Simulation summary

Crystal; Symmetry; Case; Theory; Remark; Result; experiment
TiPt2S2Se4; P-3m1; neutral Vac(Se) defect (site 2 of 2), calculated in a cell of 36 atoms; r2SCAN; -; DOS within ~0.4 eV of E_F 0.344 states/eV per atom; -
HfTi4C2N3; C2/m; neutral N vacancy (next to 2 Hf and 4 Ti), 30-atom cell; HSE06; -; DOS within ~0.4 eV of E_F 0.248 states/eV per atom; -
CaPt4Ga6; P-6m2; Al substituting for Ga (5-fold site), 1 in 18; r2SCAN; -; "cell length a 7.417 Å; c-axis lattice parameter 3.928 Å; avg. dopant–NN distance (5 neighbors) 2.578 Å; per-atom volume change ΔV/V_0 -0.150 %"; -
La3Pd4; R-3; neutral Vac(Pd) defect (site 1 of 3), in the palladium-rich limit, using a cell of 28 atoms; HSE06; doubtful: it includes the strain energy of another functional's geometry; energy of formation 1.69 eV; -
Ni3Cu4(1 0 0) slab; C2/m; film thickness 4.1 Å; PBEsol; -; "average nearest-neighbor distance ⟨d_NN⟩ 2.409 Å; film thickness t from the outermost nuclear positions 3.370 Å; minimum interatomic distance 2.383 Å"; -
RaBe2P2; I4/mmm; -; r2SCAN; -; formation energy per atom -0.79 eV per atom; -
TiGa(0 0 1) slab; I41/amd; film thickness 9.6 Å; r2SCAN; -; DOS within ~0.2 eV of E_F 0.697 states/eV per atom; -
CsKCdPb; Ama2; -; r2SCAN+rVV10; -; formation energy per atom -0.25 eV per atom; -
TiMo3Ga2C2; P3m1; neutral Ga(Mo) defect (site 3 of 3), calculated in a cell of 32 atoms; HSE06; -; DOS within ~0.4 eV of E_F 0.345 states/eV per atom; -
Heusler DyPd2Sn; -; -; PBEsol; -; V/N 18.7 Å^3/atom; volume = 18.97 Å³/atom (diffraction)
Ti4FePd3(1 1 0) slab; P4/mmm; film thickness 6.0 Å; LDA; -; E_vac − E_F 3.97 eV; -
rutile VO2; P42/mnm; -; HISS; -; "DOS within ~0.4 eV of E_F 0.000 states/eV per atom; largest local spin magnetic moment μ_spin 0.872 μB"; -
Mg2CdY3Au2Ag; Amm2; -; HSEsol+SOC; -; calculated band gap 0.00 eV; -
HfMoN2(1 0 0) slab; Pnma; film thickness 5.4 Å; BLYP; -; E_vac − E_F 3.83 eV; -
CoPt4; -; (10-11) film, about 7 Å thick ({733} on the underlying cubic axes), with Pd for the outermost Pt; HSE06; -; "DOS within ~0.2 eV of E_F 0.500 states/eV per atom; spin polarization ratio near the Fermi energy -45.19 %; largest local spin magnetic moment μ_spin 2.469 μB"; -
La3InGe; Fmmm; (110) surface, 8.7 Å film; HSE06; doubtful: it includes the strain energy of another functional's geometry; surface formation energy 1.05 J/m2; -
Rb2PbO3(1 0 0) slab; Pnma; film thickness 9.1 Å; HSE03; -; ionization energy 4.81 eV; -
Rb2TiBr4I2; C2/m; -; r2SCAN; -; V/N 36.1 Å^3/atom; -
Ca2In2Bi3; -; thin (001)-oriented layer, t_film ≈ 10 Å, surface ∥ parent {0001}_hex, Cd replacing the outermost In; r2SCAN; -; DOS within ~0.2 eV of E_F 0.562 states/eV per atom; -
SrCaNb2O6; I-42m; -; PBEsol; without LO-TO splitting; highest-frequency Γ mode without LO–TO splitting 739 1/cm; -
ZrTi5(10-10) slab; P-62m; film thickness 13.3 Å; PBEsol; -; E_vac − E_F 3.28 eV; -
CuBC4N4; P-43m; Cl(N) defect, sublattice concentration 1/16; HSE06; -; "calculated maximum gap around the Fermi energy 2.943 eV; calculated occupied-unoccupied gap 2.943 eV; cell spin magnetic moment 2 μB; largest local spin magnetic moment μ_spin 0.851 μB"; -
YPd2Al3; P6/mmm; neutral Vac(Pd) defect, calculated in a cell of 54 atoms; r2SCAN; -; "average outward breathing displacement of the defect's nearest neighbours -0.035 Å; largest host-atom relaxation distance 0.041 Å"; -
MnBi2Te4; P-1; neutral Bi(Te) defect (site 3 of 4), calculated in a cell of 28 atoms; HSE06; not the ground state; "calculated maximum gap around the Fermi energy 0.420 eV; calculated occupied-unoccupied gap 0.000 eV; cell spin magnetic moment 19 μB; largest local spin magnetic moment μ_spin 4.487 μB"; undoped MnBi2Te4 (R-3m): band gap = 0.17 eV (single crystal, 30 K, infrared interband onset)
ordered Ta0.75Nb0.25Mo; P4/mmm; Hf(Nb) defect, sublattice concentration 1/4; r2SCAN; -; "cell length a 4.556 Å; c-axis lattice parameter 6.442 Å; avg. dopant–NN distance (8 neighbors) 2.822 Å; per-atom volume change ΔV/V_0 0.404 %"; -
K2Cr2O7; C2/c; vanadium on the Cr site, sublattice concentration 1/8; r2SCAN; -; substitution energy -0.20 eV; -
La3Sb2S; P-3m1; -; PET-OMat-S (machine-learned potential); without LO-TO splitting; highest-frequency Γ mode without LO–TO splitting 205 1/cm; -
RuCo2Ni(11-20) slab; R3m; film thickness 7.6 Å; HSE06; doubtful: the run may have ended in a false, metastable or unconverged electronic or spin state; magnetization M 1.51 μ_B/atom; -
Mg4AuSn; R-3m; Ga(Mg) defect (10-fold site), sublattice concentration 1/16; HSE06; doubtful; substitution energy 0.13 eV; -
Heusler Zr2TiAl; -; -; LDA; -; "DOS within ~0.4 eV of E_F 1.428 states/eV per atom; spin polarization ratio near the Fermi energy 1.20 %; largest local spin magnetic moment μ_spin 0.679 μB"; -
CaMoSiO5; C2/c; neutral Vac(Ca) defect, relative to the pure elements, supercell of 32 atoms; MS0; doubtful: it includes the strain energy of another functional's geometry; energy of formation 5.05 eV; -
TaNbMoMn; P4mm; Cr substituting for Mn, 1 in 8; r2SCAN+rVV10; -; substitution energy 0.29 eV; -